Compound  Symmetry  System  Functional  Result  observed
BaMn₂Bi₂  I4/mmm  at 0.5 gigapascals  HSE06 hybrid DFT  calculated Eg^dir 0.875 eV; largest on-site spin moment 4.588 μB  BaMn2Bi2 (I4/mmm): ordered moment = 3.83 μB (for Mn, at 4 K, by neutron diffraction, on a single crystal)
BeCN₂  I4̄m2  -  HSE06 hybrid DFT  calculated Eg^dir 5.591 eV  -
Sr5Se4Te  Immm  +2.4% uniaxial strain along [001]  HSE06 hybrid DFT  calculated Eg^dir 2.866 eV  -
CsKLi₂Te₂  P3̄m1  -  HSE06 hybrid DFT  calculated Eg^dir 3.314 eV  -
Rb₂AuBr  Fm3̄m  with the lattice vectors of Cs₂AuBr  HSEsol  calculated Eg^dir 3.567 eV  -
Al₅C₃N  P6₃mc  (101̄0) in-plane biaxial strain of +3%  DFT-LDA  calculated Eg^dir 1.538 eV  -
RbHS  Cmcm  at 3 GPa, started as Cmcm  DFT-LDA  calculated Eg^dir 2.891 eV  -
CaAl₂Te₄  Cccm  -  HSE03+SOC  calculated Eg^dir 2.031 eV  -
ordered Si₀.₄Ge₀.₆  R3m  -  HSE06 hybrid DFT  calculated Eg^dir 1.358 eV  -
Be2Zn3Se5  R3m  -  HSE06 hybrid DFT  calculated Eg^dir 3.049 eV  -
indium sesquioxide  C2/m  -3% [100] uniaxial strain  r2SCAN meta-GGA  calculated Eg^dir 1.349 eV  unstrained In2O3 (bixbyite, Ia-3): band gap = 2.9 eV (direct)
ordered In₀.₇₅Al₀.₂₅N  R3m  -  DFT-LDA  calculated Eg^dir 0.151 eV  -